Computed values

crystal  space group  case  method  result  measured
ScGaN2  P4/mmm  -  GGA-PBEsol  density 5.680 g/cm³; mean distance to the nearest neighbour 2.179 Å; lattice constant a 3.082 Å; lattice constant c 4.392 Å; mean distance from the Ga site to its 6 nearest neighbours 2.185 Å  -
N<sub>5</sub>Ti<sub>3</sub>Zr<sub>2</sub>  Immm  -  GGA-PBEsol  density 6.344 g/cm³; mean distance to the nearest neighbour 2.139 Å; lattice constant a 3.072 Å; lattice constant b 4.383 Å; lattice constant c 15.40 Å; mean distance from the Zr site to its 6 nearest neighbours 2.227 Å  -
Sb<sub>3</sub>ScSeTe<sub>5</sub>  Cm  -  PBE+D3(BJ)  density 6.381 g/cm³; mean distance to the nearest neighbour 2.844 Å; lattice constant a 14.46 Å; lattice constant b 4.106 Å; lattice constant c 9.905 Å; β of the conventional cell 93.64 °  -
magnesium arsenide  Pn-3m  +1.6% biaxial strain in the (001) plane  r²SCAN  density 3.091 g/cm³; mean distance to the nearest neighbour 2.689 Å; shortest distance from As to its first shell of neighbours 2.689 Å; longest distance from As to its first shell of neighbours 2.689 Å; strain normal to the (001) plane -0.947 %  unstrained Mg3As2 (phase not stated): density = 3.148 g/cm³ (298 K, cubic)
WNb  Cmmm  -  GGA-PBEsol  density 14.01 g/cm³; mean distance to the nearest neighbour 2.769 Å; lattice constant a 3.195 Å; lattice constant b 4.524 Å; lattice constant c 4.537 Å; mean distance from the Nb site to its 8 nearest neighbours 2.772 Å  -
N<sub>2</sub>NbV  P-6m2  -  GGA-PBEsol  density 7.463 g/cm³; mean distance to the nearest neighbour 2.109 Å; lattice constant a 2.837 Å; lattice constant c 5.486 Å; mean distance from the V site to its 6 nearest neighbours 2.080 Å  -
HgSb<sub>2</sub>SnTe<sub>5</sub>  P3m1  -  rev-vdW-DF2  density 7.047 g/cm³; mean distance to the nearest neighbour 3.075 Å; lattice constant a 4.402 Å; lattice constant c 16.86 Å; mean distance from the Sn site to its 6 nearest neighbours 3.143 Å  -
B2 LuAu  Pm-3m  +3% biaxial strain in the (001) plane  r²SCAN  density 13.93 g/cm³; mean distance to the nearest neighbour 3.068 Å; shortest distance from Lu to its first shell of neighbours 3.068 Å; longest distance from Lu to its first shell of neighbours 3.068 Å; strain normal to the (001) plane -3.263 %  -
HfTiO4  P-421m  -  GGA-PBEsol  density 7.088 g/cm³; mean distance to the nearest neighbour 1.969 Å; lattice constant a 4.704 Å; lattice constant c 6.149 Å; mean distance from the Ti site to its 6 nearest neighbours 1.971 Å  HfTiO4 (Pbcn): density = 7.21 g/cm³
θ-CuGa<sub>2</sub>  -  -  GGA-PBEsol  density 6.983 g/cm³; mean distance to the nearest neighbour 2.503 Å; lattice constant a 4.108 Å; lattice constant c 2.861 Å; mean distance from the Ga site to its 4 nearest neighbours 2.503 Å  a = 2.83, c = 5.84 Å (tetragonal, 3-atom cell)
cubic perovskite O<sub>3</sub>SrTa  -  -  GGA-PBEsol  density 8.071 g/cm³; mean distance to the nearest neighbour 2.178 Å; lattice constant a 4.023 Å; mean distance from the Ta site to its 6 nearest neighbours 2.012 Å  O3SrTa (Pm-3m): a = 4.05 Å (film, 74 nm, FFT of cross-sectional TEM image)
GeO2  P63/mmc  -  GGA-PBEsol  density 2.780 g/cm³; mean distance to the nearest neighbour 1.718 Å; lattice constant a 5.613 Å; lattice constant c 9.163 Å; mean distance from the Ge site to its 4 nearest neighbours 1.718 Å  GeO2 (tetragonal, P42/mnm): density = 6.239 g/cm³ (298 K)
IN<sub>2</sub>ScV<sub>2</sub>  P-6m2  -  GGA-PBEsol  density 6.141 g/cm³; mean distance to the nearest neighbour 2.135 Å; lattice constant a 3.124 Å; lattice constant c 9.653 Å; mean distance from the I site to its 2 nearest neighbours 2.581 Å  -
Ba<sub>3</sub>HfO<sub>9</sub>Sn<sub>2</sub>  P4/mmm  -  r²SCAN  density 7.554 g/cm³; mean distance to the nearest neighbour 2.240 Å; lattice constant a 4.151 Å; lattice constant c 12.40 Å; mean distance from the Sn site to its 4 nearest neighbours 2.069 Å  -
SnSi5  Imm2  -  GGA-PBE  density 3.173 g/cm³; mean distance to the nearest neighbour 2.401 Å; lattice constant a 3.991 Å; lattice constant b 11.98 Å; lattice constant c 5.672 Å; mean distance from the Sn site to its 4 nearest neighbours 2.594 Å  -
NbHfSr₂O₆  #123  -  GGA-PBEsol  density 6.743 g/cm³; mean distance to the nearest neighbour 2.189 Å; lattice constant a 4.055 Å; lattice constant c 8.128 Å; mean distance from the Nb site to its 6 nearest neighbours 2.021 Å  -
W2AgNi  Pmmm  -  GGA-PBE  density 14.73 g/cm³; mean distance to the nearest neighbour 2.603 Å; lattice constant a 2.683 Å; lattice constant b 4.139 Å; lattice constant c 5.421 Å; mean distance from the Ag site to its 12 nearest neighbours 2.806 Å  -
Cu2GeSe3  Cc  -  GGA-PBEsol  density 5.678 g/cm³; mean distance to the nearest neighbour 2.377 Å; lattice constant a 6.758 Å; lattice constant b 11.76 Å; lattice constant c 6.808 Å; β of the conventional cell 109.3 °  a = 6.77, b = 11.862, c = 6.771 Å (single crystal, 293 K, single-crystal X-ray diffraction, on the paper's own axes); Cu2GeSe3 (Imm2): density = 5.57 g/cm³
cubic BZO  Pm-3m  -  GGA-PBEsol  density 6.240 g/cm³; mean distance to the nearest neighbour 2.269 Å; lattice constant a 4.191 Å; mean distance from the Ba site to its 12 nearest neighbours 2.963 Å  density = 6.24 g/cm³ (cubic perovskite), a = 4.185 Å (cubic)
HfZrTiS6  P3m1  -  GGA-PBE  density 5.112 g/cm³; mean distance to the nearest neighbour 2.518 Å; lattice constant a 4.669 Å; lattice constant c 8.775 Å; mean distance from the S site to its first shell of neighbours 2.859 Å  -
O<sub>4</sub>SiSn  P6<sub>3</sub>mc  -  GGA-PBEsol  density 2.595 g/cm³; mean distance to the nearest neighbour 1.670 Å; lattice constant a 5.760 Å; lattice constant c 9.390 Å; mean distance from the Sn site to its 4 nearest neighbours 1.902 Å  -
CoSi<sub>2</sub>Zr  Pmn2<sub>1</sub>  -  GGA-PBEsol  density 6.161 g/cm³; mean distance to the nearest neighbour 2.417 Å; lattice constant a 3.802 Å; lattice constant b 5.693 Å; lattice constant c 5.139 Å; mean distance from the Co site to its 7 nearest neighbours 2.419 Å  -
PtS<sub>2</sub>Se<sub>2</sub>Sn  P3m1  -  PBE+D3(BJ)  density 6.968 g/cm³; mean distance to the nearest neighbour 2.546 Å; lattice constant a 3.710 Å; lattice constant c 10.71 Å; mean distance from the Pt site to its 6 nearest neighbours 2.469 Å  -
C<sub>2</sub>SiSn  P3m1  P3m1 order with 38% unlike pairs  GGA-PBEsol  density 5.434 g/cm³; mean distance to the nearest neighbour 1.962 Å; lattice constant a 3.321 Å; lattice constant c 21.86 Å  -